Q: What does HSEsol give for AgMn2Hf3 in #123 (at 10 GPa)?
A: The calculated band gap Eg is 0.00 eV.

Task: estimate the DD-r2SCANH result for cubic CaSiO3 perovskite (at 3 GPa).
Answer: calculated band gap Eg 7.55 eV

Task: estimate the HSE06 result for AlCaCuSe3 in #8.
Answer: calculated band gap Eg 1.78 eV

Q: What does LDA give for PtCoFe in #194 (at 6 GPa)?
A: The total magnetic moment per atom is 1.55 Bohr magnetons per atom.

Task: estimate the LDA result for SrCa5Pt3Li3 in Cm (at 2 GPa) (remark: doubtful: the average over energy may be far from the value at the Fermi level itself, and can even change the other way).
Answer: average DOS within approximately ±0.4 eV of the Fermi level 0.556 states/eV per atom

Q: What does HSE06 give for Mg2Pb3Se3S2 in Imm2?
A: The atomic volume is 24.9 Å³ per atom.

Task: estimate the r2SCAN+rVV10 result for RhRuZr6 in #139.
Answer: calculated band gap Eg 0.00 eV

Task: estimate the HSE06 result for Zn3PbS4 in #160 (lattice fixed to that of PbZn3Se4).
Answer: calculated minimum direct energy gap 1.854 eV

Task: estimate the r2SCAN result for Ta4Li3KO12 in #204.
Answer: formation energy -2.94 eV atom⁻¹

Q: What does r2SCAN+D3(BJ) give for C4HAs5 in #14?
A: The atomic volume is 16.2 Å³ per atom.

Task: estimate the PBEsol result for Zn2La in #74 (biaxial ε∥ = +1.5%, (010) plane).
Answer: longest Zn–X distance (X = first-shell neighbor) 2.752 Å and out-of-plane strain ε⊥ for the (010) orientation -1.358 %

Task: estimate the LDA result for C7H3F2N in #11 (at 4 GPa) (remark: doubtful).
Answer: mh* (harmonic average over directions) 2.219 mₑ

Q: What does LDA give for SnZrSe2Te2 in #164 (lattice fixed to that of ZrPtSe2Te2)?
A: The average DOS within approximately ±0.2 eV of the Fermi level is 0.236 states/eV per atom.

Task: estimate the r2SCAN result for CdCu2Cl4 in #121.
Answer: formation energy -0.85 eV atom⁻¹

Q: What does OFR2 give for Ta2Si in I4/mcm (+0.8% uniaxial strain along [100])?
A: The average DOS within approximately ±0.2 eV of the Fermi level is 0.544 states/eV per atom.

Task: estimate the SCAN result for Bi2TaPO10 in #69 (at 8 GPa).
Answer: calculated band gap Eg 0.00 eV

Q: What does LAK give for Au3AgNi8 in #187?
A: The calculated band gap Eg is 0.00 eV.

Task: estimate the OFR2 result for NiZrSi3 in #10.
Answer: average DOS within approximately ±0.2 eV of the Fermi level 0.194 states/eV per atom

As measured, unstrained AlYO3 (P63/mmc) has a volume of 12.34 Å³/atom (diffraction).
Q: What does PBEsol give for orthorhombic AlYO3 (biaxial ε∥ = +3%, (100) plane)?
A: The atomic volume is 10.5 Å³ per atom.

Q: What does PBEsol give for In3GaAs2Sb2 in Pmm2 (-1.5% biaxial strain in the (001) plane)?
A: The strain energy per atom is 3.079 meV per atom and the average in-plane stress (σxx + σyy)/2 (tensile > 0) is -1.101 GPa.

Task: estimate the PBEsol result for BaCsH3 in #221.
Answer: electron effective mass 0.48 mₑ

Q: What does r2SCAN+rVV10 give for PbMg4S3Se2 in Imm2 (on the lattice of PbCd4S3Se2)?
A: The mh* (harmonic average over directions) is 2.466 mₑ.

When C6H7N3OS (P21/c) at ambient pressure is measured, the volume is 10.95 Å³/atom (293 K, diffraction).
Task: estimate the PET-OMAD-S+D3(BJ) (machine-learned potential) result for C6H7N3OS in P21/c (at 1 GPa).
Answer: atomic volume 9.3 Å³ per atom

Q: What does PET-OMat-S (machine-learned potential) give for Cu3NS4 in #121?
A: The elastic stiffness coefficient c11 is 123.7 GPa, the elastic stiffness coefficient c12 is 72.03 GPa, the elastic stiffness coefficient c13 is 71.12 GPa, the elastic stiffness coefficient c33 is 102.8 GPa and the elastic stiffness coefficient c44 is -56.20 GPa.

Task: estimate the r2SCAN result for A15 V3Si (under +2.25% shear between [110] and [001]).
Answer: average DOS within approximately ±0.2 eV of the Fermi level 1.405 states/eV per atom, strain energy per atom 1.100 meV per atom and shearing stress (τ) 1.456 GPa

Task: estimate the PBEsol result for GaMg2Zr in #139.
Answer: formation energy -0.11 eV atom⁻¹

In experiments on GaTaO4 (P2/c), the band gap is 4.61 eV (powder, diffuse reflectance).
Task: estimate the evGW0@r2SCAN result for GaTaO4 in Pnc2.
Answer: calculated band gap Eg 5.50 eV

Q: What does r2SCAN give for AuPt6Cr in #123 (FM ordering)?
A: The average DOS within approximately ±0.4 eV of the Fermi level is 1.067 states/eV per atom, the spin polarisation in the vicinity of the Fermi level is 26.94 % and the largest on-site spin moment is 2.993 μB.

Q: What does r2SCAN give for Ag3AsO4 in #218 (-3% biaxial strain parallel to (001), zero out-of-plane strain)?
A: The average nearest-neighbor distance is 1.925 Å, the shortest O nearest-neighbour distance is 1.702 Å and the longest O–X distance (X = first-shell neighbor) is 1.702 Å.

Task: estimate the MACE-MPA-0 (machine-learned potential) result for Sc6FeAl2 in P-62m.
Answer: incompressibility 63 GPa

Task: estimate the TASK result for MoCl6 in #162 (at 2 GPa) (remark: doubtful).
Answer: mh* (harmonic average over directions) 1.748 mₑ

Task: estimate the HSE06 result for HgPbBaO2Cl2 in #8 (lattice fixed to that of BaPbHgO2Br2) (remark: doubtful).
Answer: mh* (harmonic average over directions) 2.176 mₑ